{"formula": "diamond (C)", "case": "+1% (001) biaxial strain", "xc": "SCC-DFTB (tight binding)", "volume [Å^3/atom]": 6, "measured": "unstrained C (Fd-3m): volume = 5.67 Å³/atom (303 K, diffraction)"}
{"formula": "TaTi2Al6", "sg": "C222, No. 21", "xc": "PBEsol", "near-Fermi-level density of states (DOS, window half-width ≈ 0.2 eV) [states/eV per atom]": 1.073}
{"formula": "LiAlVP3", "sg": "Ama2, No. 40", "xc": "PBEsol", "near-Fermi-level density of states (DOS, window half-width ≈ 0.4 eV) [states/eV per atom]": 0.396}
{"formula": "Sr2TiRuO6", "sg": "P4/mmm, No. 123", "case": "-0.75% (001) biaxial strain", "xc": "LDA", "near-Fermi-level density of states (DOS, window half-width ≈ 0.2 eV) [states/eV per atom]": 0.395}
{"formula": "bridgmanite (MgSiO3)", "xc": "HSE06", "computed minimum direct band gap [eV]": 7.895, "measured": "MgSiO3 (enstatite, Pbca): band gap = 8.8 eV (300 K, normal-incidence specular reflectance)"}
{"formula": "Li3NO4", "sg": "Pnma", "xc": "PBE", "E_form [eV per atom]": -1.3}
{"formula": "V3Cr3Ga2", "sg": "Pmm2, No. 25", "xc": "optB88-vdW", "near-Fermi-level density of states (DOS, window half-width ≈ 0.2 eV) [states/eV per atom]": 1.041}
{"formula": "NbIrCo2", "sg": "P4/mmm", "xc": "LDA", "near-Fermi-level density of states (DOS, window half-width ≈ 0.2 eV) [states/eV per atom]": 0.824, "average electron speed at the Fermi level [10⁵ m/s]": 3.274}
{"formula": "Sc2H3Br3", "sg": "R32, No. 155", "xc": "PBE+D3(BJ)", "average electron effective mass [m_e]": 0.85}
{"formula": "CaPb2", "sg": "P63/mmc", "xc": "revPBE", "near-Fermi-level density of states (DOS, window half-width ≈ 0.2 eV) [states/eV per atom]": 0.419}
{"formula": "KHgCl3", "sg": "Pm-3m", "xc": "RPBE", "volume [Å^3/atom]": 32}
{"formula": "Sc3YIn2N6", "sg": "C2/m, No. 12", "xc": "LDA", "average electron effective mass [m_e]": 0.29}
{"formula": "In6AlAs4Sb3", "sg": "Imm2, No. 44", "case": "-0.5% (001) biaxial strain", "xc": "SevenNet-l3i5+D3(BJ) (machine-learned potential)", "energy relative to the unstrained structure [meV atom⁻¹]": 0.283, "direction-averaged in-plane stress σip (positive for tension) [GPa]": -0.300}
{"formula": "Ni3VAsO8", "sg": "C2/m, No. 12", "xc": "r2SCAN", "magnetic moment per atom [Bohr magnetons per atom]": 0.5}
{"formula": "CdHgBr4", "case": "sheet, +1.6% uniaxial strain in its plane, at right angles to a shortest lattice vector", "xc": "HSE06@PBE", "computed minimum direct band gap [eV]": 3.218}
{"formula": "stishovite (SiO2)", "sg": "P42/mnm, No. 136", "case": "under uniaxial strain of +4.5% in the [110] direction", "xc": "PBEsol", "computed minimum direct band gap [eV]": 4.898, "measured": "unstrained SiO2 (P42/mnm): optical gap = 8.75 eV (single crystal, 290 K, optical absorption threshold)"}